{"formula": "Ag3In", "sg": "Pm-3m", "case": "on the lattice of Mg3In", "xc": "PET-MAD-S 1.6 (machine-learned potential)", "lowest zone-center optical phonon frequency (negative if imaginary) [cm⁻¹]": 50.68}
{"formula": "B2AlSb3", "sg": "Imm2", "xc": "MACE-MPA-0 (machine-learned potential)", "mean atomic volume [Å3/atom]": 21.6}
{"formula": "MgZnSe2", "sg": "P3m1", "case": "P3m1 order with 38% unlike pairs", "xc": "DFT-PBEsol", "E_rel (reference: P3m1 ordering, 25% unlike pairs) [meV/atom]": 0.127}
{"formula": "FeNiS2", "sg": "Fd-3m", "xc": "DFT (LDA)", "net magnetization [μB/atom]": 0.56}
{"formula": "AlB3As4", "sg": "Pmm2", "xc": "GFN1-xTB (tight binding)", "remark": "doubtful: it relaxed to a cell whose proportions differ from the given one's by over 8%", "mean atomic volume [Å3/atom]": 17.7}
{"formula": "TlGaSeTe", "sg": "P4mm", "case": "at 8 GPa", "xc": "DFT-PBEsol", "density of states N(E) averaged over approximately E_F ± 0.2 eV [states/eV per atom]": 0.386, "avg. Fermi velocity v_F [10⁵ m/s]": 8.894}
{"formula": "Ga2Te3 (gallium(III) telluride)", "sg": "Cc", "lab value": "Ga2Te3 (sphalerite type, F-43m): band gap = 1.1 eV", "xc": "DFT-PBE", "remark": "doubtful", "calculated bandgap [eV]": 0.75}
{"formula": "willemite-II Si3N4", "sg": "I-43d", "case": "-1.5% biaxial strain in the (111) plane", "lab value": "unstrained Si3N4 (beta, P63/m): highest zone-centre phonon = 1045 cm⁻¹ (ceramic, 300 K, micro-Raman)", "xc": "DFT-PBE", "remark": "without LO-TO splitting", "top zone-centre optical mode [cm⁻¹]": 939}